Simulation summary

With r2SCAN+U, we obtain for BeMnAl2O6 (P-1) a mean atomic volume of 8.5 A^3/atom. Calculations on CsSi2O3N (I2_12_12_1) with r2SCAN+rVV10 yield a mean atomic volume of 15.5 A^3/atom. Calculations on Rb2TcOF4 (Cmcm) with r²SCAN yield a mean atomic volume of 18.9 A^3/atom. Calculations on MnPd3O8 (R-3m) with r²SCAN yield a mean atomic volume of 12.5 A^3/atom. Calculations on Rb2Pb2O3 (I2_13) with r²SCAN yield a mean atomic volume of 24.0 A^3/atom. Calculations on praseodymium metaborate (C2/c) with r2SCAN+rVV10 yield a mean atomic volume of 10.2 A^3/atom. When PrB3O6 (C2/c) is measured, the volume is 10.23 Å³/atom (diffraction). With r²SCAN, we obtain for Na7Fe2O6 (P2_1/m) a mean atomic volume of 13.3 A^3/atom. With r²SCAN, we obtain for Cr5F12 (P-1) a mean atomic volume of 13.0 A^3/atom. Calculations on Li2Co3 (P4/nmm) with r²SCAN yield a mean atomic volume of 13.6 A^3/atom. Calculations on RbMgAu4 (Cmmm) with r²SCAN yield a mean atomic volume of 22.5 A^3/atom. Calculations on KEuGeS4 (P2_1) with GGA-PBE yield a mean atomic volume of 27.4 A^3/atom. When it is measured, the volume is 25.33 Å³/atom (167 K, diffraction). With r2SCAN+rVV10, we obtain for YAcCl6 (P-6) a mean atomic volume of 26.0 A^3/atom. With r²SCAN, we obtain for BaFeH8 (I-4m2) (no spin) a mean atomic volume of 9.3 A^3/atom. Calculations on CaSc3SbTe4 (P2_1/m) with r²SCAN yield a mean atomic volume of 30.5 A^3/atom. Calculations on ScMgSn (I4/mmm) with r²SCAN yield a mean atomic volume of 22.9 A^3/atom. With r²SCAN, we obtain for CaMn2P2 (I4/mmm) a mean atomic volume of 18.3 A^3/atom.